LiIrAl2 (Fm-3m): calculated and measured properties

Volume. Calculations give 13.51 Å³/atom with DFT (r2SCAN), 13.29 Å³/atom with SCAN, 13.48 Å³/atom with rSCAN, 14.46 Å³/atom with BLYP, 13.44 Å³/atom with r2SCAN+rVV10, 13.46 Å³/atom with DFT (PBEsol), 13.78 Å³/atom with optB88-vdW, 13.75 Å³/atom with PET-OMat-S (machine-learned potential), 13.67 Å³/atom with MACE-MPA-0 (machine-learned potential), 13.78 Å³/atom with DFT (PBE), 13.43 Å³/atom with PET-OMAD-S (machine-learned potential) and 13.18 Å³/atom with DFT (LDA). Experiment gives 13.54 Å³/atom (diffraction).

Lattice constant a. Calculations give 5.995 Å with DFT (PBEsol) and 6.041 Å with DFT (PBE). In the lab it is 6.006 Å (diffraction).